| formula | space group | system | functional | remark | result | measured |
|---|---|---|---|---|---|---|
| Ba$_3$O$_9$W$_2$ | R$\bar{3}$c | substitutional Ir on the W site, 1 of 4 replaced | GGA-PBEsol | - | total spin magnetic moment of the cell 3 Bohr magnetons | - |
| Ir4Ru | I4/m | - | PBEsol+DMFT | - | long-time d-shell moment in the paramagnet (maximum over sites) 0.109 Bohr magnetons; max. instantaneous d moment 1.564 Bohr magnetons; quasiparticle mass enhancement 1/Z 1.048 | - |
| As$_2$SeTeTiZr | Imm2 | - | GGA-PBEsol | - | density of states N(E) averaged over approximately E$_F$ ± 0.4 eV 0.197 states/eV per atom; excess enthalpy over a mechanical mixture of Imm2 ZrTiAs$_2$Te$_2$ and Imm2 ZrTiAs$_2$Se$_2$ 26.63 meV/atom | - |
| AuAsO4 | I-4 | - | MACE-MPA-0 (machine-learned potential) | - | E$_{form}$ -0.81 eV per atom | - |
| RbO4I | I41/a | - | SevenNet-0 (machine-learned potential) | - | atomic volume 20.7 A^3/atom | volume 19.04 Å³/atom (diffraction) |
| NPdVZr$_2$ | P4/mmm | substitutional C on the N site, 1 of 6 replaced | GGA-PBEsol | doubtful | density of states N(E) averaged over approximately E$_F$ ± 0.4 eV 0.728 states/eV per atom; spin polarisation of the electronic states near the Fermi level -4.84 %; total spin magnetic moment of the cell 1.794 Bohr magnetons; largest single-site spin moment (m$_{max}$) 0.796 Bohr magnetons | - |
| Al$_6$CaCu$_6$ | C2/m | - | OFR2 | - | density of states N(E) averaged over approximately E$_F$ ± 0.4 eV 0.281 states/eV per atom | - |
| La2Al2Ge | Cmcm | (100) surface, 4.1 Å film | r²SCAN | - | mean nearest-neighbor separation 2.785 Å; shortest interatomic contact 2.538 Å | - |
| BaSn$_2$Sr$_3$Te$_6$ | P1 | - | SOGGA | doubtful: it includes the strain energy of another functional's geometry | E$_{form}$ -1.16 eV per atom | - |
| NaLi3H4Se4 | P2 | - | GGA-PBEsol | - | m$_h$* (harmonic average over directions) 0.889 m0; shear modulus (VRH average) 5.68 GPa; aggregate Young's modulus Y (VRH) 15.27 GPa; ω$_{max}$(Γ) of the simulation cell 2264 1/cm; ν$_{VRH}$ 0.344; longitudinal sound speed in the polycrystalline material 3.009 km s⁻¹ | - |
| GaHf$_2$Mn$_3$ | R$\bar{3}$m | substitutional Zr on the Hf site, 1 of 8 replaced | SOGGA | - | density of states N(E) averaged over approximately E$_F$ ± 0.4 eV 1.110 states/eV per atom | - |
| MgLa2ZrO6 | P21/c | (010) surface, 5.8 Å film | HISS+SOC | - | IP 6.53 eV | - |
| AgBaBi | P$\bar{6}$m2 | (11$\bar{2}$0) facet, film thickness 12.2 Å | r²SCAN | - | surface energy σ 0.65 J/m^2 | - |
| BaCa$_3$OSb$_2$ | I4mm | - | HSE | - | theoretical density 4.297 g/cm³; mean nearest-neighbor separation 2.775 Å; a-axis lattice constant 4.778 Å; c-axis length 17.50 Å; mean nearest-neighbour distance of Ca 2.379 Å | - |
| V3B3C | Cmcm | (001) surface, 4.4 Å film | HSEsol | - | electron work function 4.61 eV | - |
| LaO$_4$V | I4$_1$/a | (001) facet, film thickness 8.9 Å | HSE | - | calculated minimum direct band gap 4.567 eV | - |